Calculated properties

intermetallic BaRhGa [P4/nmm]; MACE-MPA-0 (machine-learned potential) (remark: doubtful: it relaxed to a cell whose proportions differ from the given one's by over 8%); lowest optical phonon at the zone centre (negative if imaginary): 55.11 cm⁻¹
calcium platinum oxide CaPtO3 [Cmcm]; r²SCAN (remark: without LO-TO splitting); highest zone-center phonon: 671 cm⁻¹
intermetallic TaAg2Cu3 [P4mm]; GGA-PBEsol (remark: without LO-TO splitting); highest zone-center phonon: 227 cm⁻¹
zinc silver gallium telluride ZnAgGaTe3 [Cm]; rSCAN; electron effective mass: 0.08 electron masses
V6CN2 [P312]; PET-OMAD-S (machine-learned potential); volume: 10.3 Å³ per atom
magnesium mercury zinc selenide MgHg2Zn2Se5 [I-4m2]; mBEEF; electron effective mass: 0.10 electron masses
intermetallic TiRuNiAl [F-43m]; WC; mean Fermi velocity: 3.268 10⁵ m/s
BaSrGaGe [Amm2]; r²SCAN; density: 4.693 g/cm³; mean distance to the nearest neighbour: 3.017 Å; lattice constant a: 4.342 Å; lattice constant b: 4.823 Å; lattice constant c: 12.41 Å; mean distance from the Ga site to its 2 nearest neighbours: 2.651 Å
hafnium tantalum niobium carbide HfTa4NbC6 [P3m1]; r²SCAN; formation energy: -0.81 eV per atom
Nb3B4 [Immm], -1.6% biaxial strain in the (100) plane; MACE-MPA-0 (machine-learned potential); volume: 10.4 Å³ per atom; vs observed: unstrained Nb3B4 (Immm): volume 10.97 Å³/atom (diffraction)
WSSe [P-6m2]; HSE06+D3 (remark: without LO-TO splitting); highest zone-center phonon: 448 cm⁻¹; vs observed: WSSe (Janus 2H-type monolayer, P3m1): highest zone-centre phonon 423 cm⁻¹ (monolayer, 10 K, Raman)
scandium indium nitride Sc2InN3 [I4/mmm], +2.25% (001) biaxial strain; HLE17; theoretical smallest direct gap: 0.995 eV
In3Al2As3Bi2 [R3m]; PET-OMat-S+D3(BJ) (machine-learned potential); shear modulus (Hill average): 20.44 GPa; Young's modulus (Hill average): 53.63 GPa; elastic constant C11: 75.26 GPa; elastic constant C12: 32.64 GPa; elastic constant C13: 30.77 GPa; elastic constant C33: 89.81 GPa
magnesium iron oxide MgFeO4 [Pnc2], at the lattice parameters of MgRuO4; MACE-MPA-0 (machine-learned potential) (remark: without LO-TO splitting); highest zone-center phonon: 469 cm⁻¹
intermetallic TaFePtPd [I-4m2], -2% (001) biaxial strain; MS1; density of states within about 0.2 eV of the Fermi level: 0.445 states/eV per atom; mean Fermi velocity: 4.221 10⁵ m/s; spin polarisation near the Fermi level: -25.70 %; largest spin moment on one atom: 2.176 μB; energy relative to the unstrained cell: 14.38 meV/atom; mean in-plane stress, positive in tension: -8.019 GPa
RaSrMgMoO6 [F-43m], at the lattice parameters of BaSrMgMoO6; GGA-PBEsol; static dielectric constant: 29.0
sodium aluminum selenide NaAlSe2 [R-3m]; PET-OMat-S (machine-learned potential); volume: 21.6 Å³ per atom; vs observed: NaAlSe2 (C2/c): volume 24.88 Å³/atom (diffraction)
Tl3VS4 [I-43m]; r²SCAN; lattice constant a: 7.590 Å; density: 6.018 g/cm³; mean distance to the nearest neighbour: 2.509 Å; mean distance from S to its nearest neighbour: 2.155 Å; vs observed: a = 7.504 Å (diffraction), density 6.24 g/cm³ (cubic)
potassium thorium copper sulfide K2ThCu2S4 [C2/m], (100) in-plane biaxial strain of +1.5%, no out-of-plane cell relaxation; HSE; theoretical band gap: 2.09 eV; vs observed: unstrained K2ThCu2S4 (C2/m): band gap 2.17 eV (optical measurement)
Cd2MgHg2ZnS6 [Cm]; HSE; theoretical band gap: 1.84 eV
intermetallic Hf2RuRh [Fm-3m]; MS-PBEl (remark: doubtful); mean Fermi velocity: 4.225 10⁵ m/s
Mg2Zn4S2TeSe3 [C2]; r²SCAN; mean distance from Se to its 4 nearest neighbours: 2.495 Å; mean distance from Te to its 4 nearest neighbours: 2.596 Å
gallium telluride GaTe [R-3m]; HSE06+D3(BJ); volume: 28.8 Å³ per atom; vs observed: GaTe (C2/m): volume 29.94 Å³/atom (diffraction)
Mg3SSe2 [Immm], at a pressure of 2.5 GPa; GGA-PBEsol; lowest optical phonon at the zone centre (negative if imaginary): 112.5 cm⁻¹; mean lattice thermal conductivity at 300 K: 8.951 W/(m K); mean lattice thermal conductivity at 300 K with a single isotope of each element: 9.167 W/(m K)
HfZrTiTeSe5 [P1]; optB88-vdW; density of states within about 0.2 eV of the Fermi level: 0.172 states/eV per atom
intermetallic RuPt3 [Pm-3m]; GGA-PBEsol; lowest optical phonon at the zone centre (negative if imaginary): 132.0 cm⁻¹; electron-phonon coupling constant λ: 0.435; electrons' mean free path at 300 K: 5.050 nm
barium lead zirconium oxide BaPbZr2O6 [Imm2]; HSE06+BSE; refractive index at 589 nm with excitons: 2.405
Ga3BP4 [Pmm2]; GFN1-xTB (tight binding) (remark: without LO-TO splitting); highest zone-center phonon: 550 cm⁻¹
intermetallic Ni2AuGa [Cmmm]; LDA; formation energy: -0.21 eV per atom
lanthanum scandium oxide La4Sc2O9 [P3m1]; HSE06+BSE; refractive index at 589 nm with excitons: 2.234
In3GaP2Sb2 [R3m], +1.2% biaxial strain in the (0001) plane; r²SCAN (remark: without LO-TO splitting); highest zone-center phonon: 338 cm⁻¹
CuGeBi [P3m1]; HSE; formation energy: 0.22 eV per atom